Cd$_{2}$NaPd (Fm$\bar{3}$m) by r²SCAN → calculated density 7.78 g cm⁻³, energy above the convex hull of competing phases 56 meV per atom, atomisation energy per atom 2.07 eV per atom, density of states at the Fermi level 0.35 per eV per atom
BaMgHg2 (P4/mmm) by r²SCAN+rVV10 → E$_{form}$ -0.4 eV per atom
OsSbZr (F$\bar{4}$3m) by PBEsol → ω$_{log}$ 14.7 meV, intrinsic London penetration depth 62 nm, ξ$_{clean}$ 46 nm, relative spread of the superconducting gap Δ$_{k}$ across the Fermi surface 30 %, λ⟨ω²⟩ 211 meV²
RaBaPt (R3m) by r²SCAN → volume per atom 48 A^3/atom
CuGaTe2 (P-42c) by r²SCAN+rVV10 → calculated density 6.00 g cm⁻³, energy above the convex hull of competing phases -17 meV per atom, atomisation energy per atom 3.36 eV per atom [observed: CuGaTe2 (I-42d): cohesive energy 3.239 eV per atom (heat of atomization); CuGaTe2 (chalcopyrite, I-42d): density 5.95 g/cm³ (298 K)]
HSeTl (P2$_{1}$/m) by G0W0@r²SCAN (with r²SCAN's spin-orbit coupling added) → calculated lowest direct energy gap at the G0W0 level including spin–orbit interaction 1.82 eV, calculated offset of the smallest direct gap above the band gap in G0W0 with SOC 0.12 eV
AgWO2I2 (I-4m2) by r²SCAN+rVV10 → calculated density 6.77 g cm⁻³, energy above the convex hull of competing phases 198 meV per atom, atomisation energy per atom 4.35 eV per atom, density of states at the Fermi level 0.16 per eV per atom
AsF$_{6}$K (R3m) by a learned potential, harmonic, on a structure that the potential relaxed and DFT didn't → minimum optical mode frequency at Γ from a machine-learning force field (MLFF, imaginary modes negative) 26 cm^-1, highest zone-centre mode wavenumber from an ML force field neglecting LO/TO splitting 762 cm^-1, MLIP-predicted frequency of the softest cell-doubling mode (negative for an unstable mode) 12 cm^-1, frequency of the most unstable phonon mode with a machine-learned interatomic potential (negative, or 0 if all modes are stable) 0 cm^-1, MLIP maximum phonon frequency 781 cm^-1, average vibrational frequency calculated with a machine-learned force field 329 cm^-1 [observed: AsF6K (R-3): highest zone-centre phonon 703 cm⁻¹ (powder, infrared absorption)]